First-principles data

r²SCAN+rVV10 predicts that double perovskite Ca2MnReO6 [No. 14] has a largest atomic moment of 3.81 μB, a magnetisation of 0.00 T and a lead of parallel spins over the best other order of -26 meV per magnetic atom. When Ca2MnReO6 (P21/c) is measured, the ordered moment is 4.35 μB (for Mn, at 2 K, by neutron diffraction, on a powder). r2SCAN gives FePt3H [No. 221] a largest atomic moment of 3.65 μB, a magnetisation of 0.00 T, a size of the spin polarisation at Fermi level of 0.0 % and a lead of parallel spins over the best other order of -89 meV per magnetic atom. r²SCAN+U gives LiFeRuO4 [No. 74] a largest atomic moment of 3.96 μB and a magnetisation of 0.47 T. r2SCAN predicts that Fe2O3 [No. 12] has a largest atomic moment of 3.73 μB, a magnetisation of 0.00 T and a lead of parallel spins over the best other order of -388 meV per magnetic atom. In the lab, Fe2O3 (α, corundum, R-3c) shows an ordered moment of 5 μB (for Fe). In the lab, Fe2O3 (γ (maghemite)) shows a saturation magnetisation of 0.547 T.